Calculated properties

Formula & Symmetry & Case & expt. & Method & Remark & Formation energy [eV per atom] \\
\hline
CoNiCu4Al4 & Cm & - & - & r2SCAN meta-GGA & - & -0.18 \\
cobalt gallium selenide Co$_2$Ga$_2$Se$_5$ & P$\bar{3}$m1 & - & - & HSE06 hybrid DFT & doubtful: it includes the strain energy of another functional's geometry & -0.54 \\
rock-salt uranium arsenide & - & - & formation enthalpy -234.3 kJ/mol (298.15 K, National Bureau of Standards selected thermochemical value) & DFT-LDA & - & -0.50 \\
C$_2$H$_8$AtN & C2/m & - & - & r²SCAN+D3(BJ) & - & -0.30 \\
ruthenium germanide RuGe$_2$ & I4/mcm & - & - & HSE06 hybrid DFT & - & -0.21 \\
Ni$_4$P$_2$O$_9$ & Pnma & - & - & DFT (PBEsol) & doubtful & -1.37 \\
YbPd3B2 & P6/mmm & - & - & MACE-MPA-0 (machine-learned potential) & - & -0.40 \\
chromium bismuth sulfide CrBiS$_2$ & C2/m & - & - & DFT (PBEsol) & doubtful: it relaxed to a cell whose proportions differ from the given one's by over 8% & -0.55 \\
sodium lanthanum titanate & R3 & - & - & optB88-vdW & - & -3.43 \\
Mg-Ga compound Mg$_2$Ga & P$\bar{6}$2m & - & Mg2Ga (P-62c): formation enthalpy -27.2 kJ/mol, or -0.0941 eV/atom (derived from measured fusion and liquid mixing enthalpies, fusion and mixing calorimetry) & r²SCAN+rVV10 & doubtful: it includes the strain energy of another functional's geometry & -0.15 \\
WReS2Te2 & P-3m1 & - & - & DFT-LDA & doubtful: it includes the strain energy of another functional's geometry & -0.36 \\
vanadium dioxide(R) & - & - & formation enthalpy -713 kJ/mol (tetragonal) & r2SCAN meta-GGA & - & -2.67 \\
beryllium sulphide & P4$_2$/mnm & - & BeS (F-43m): formation enthalpy -233 kJ/mol (298 K, thermochemical tables) & PET-OMAD-S+D3(BJ) (machine-learned potential) & - & -1.12 \\
Sb6TeO12 & R-3 & - & - & r2SCAN meta-GGA & - & -1.37 \\
Hf-Ni compound Hf$_7$Ni$_6$ & R$\bar{3}$m & - & - & SevenNet-l3i5 (machine-learned potential) & - & -0.37 \\
Th-Bi compound ThBi & Imma & - & - & MACE-MPA-0 (machine-learned potential) & - & -0.35 \\
Mg-Ag compound MgAg$_5$ & C2/m & - & - & r²SCAN+SOC & doubtful: it includes the strain energy of another functional's geometry & -0.08 \\
AgCuAlInTe$_4$ & I$\bar{4}$ & - & - & DFT (PBEsol) & - & -0.25 \\
Ca$_6$SnSiO$_2$ & P4/mmm & - & - & r2SCAN meta-GGA & - & -1.73 \\
AgHgInTe3 & Cc & - & - & r2SCAN meta-GGA & - & -0.31 \\
Ba2ScBiO2Te3 & Cm & - & - & DFT (PBEsol) & - & -1.81 \\
TaWMo$_4$CoIr & Pmm2 & - & - & MACE-MPA-0 (machine-learned potential) & - & -0.06 \\
W$_7$O$_6$F$_{30}$ & R$\bar{3}$ & - & - & r²SCAN+rVV10 & - & -2.79 \\
Cd2Sn3O8 & C2/m & - & - & r²SCAN-L & - & -1.63 \\
Na$_5$PO$_4$Te & P4/nmm & - & - & r2SCAN meta-GGA & - & -1.99 \\
cadmium aluminum indium oxide Cd$_2$AlIn$_3$O$_8$ & R$\bar{3}$m & - & - & PBEsol+D3(BJ) & doubtful: it includes the strain energy of another functional's geometry & -1.79 \\
Ba-Ir-Ru-In compound Ba$_2$IrRuIn$_4$ & Amm2 & - & - & DFT (PBEsol) & - & -0.26 \\
Ge$_2$SnSSe$_2$ & C2 & C2 ordering, 50% unlike pairs & - & optB86b-vdW & doubtful: it includes the strain energy of another functional's geometry & -0.34 \\
CsVAs$_2$Se$_7$ & C2 & - & - & MACE-MPA-0 (machine-learned potential) & - & -0.39 \\
vanadium molybdenum germanide V$_4$MoGe$_3$ & I4/mcm & - & - & DFT (PBEsol) & - & -0.38 \\
stannite Cu$_2$CdGeTe$_4$ & - & - & - & DFT-LDA & - & -0.13 \\
VRe7 & P4/mmm & - & - & PET-OMat-S (machine-learned potential) & - & 0.12 \\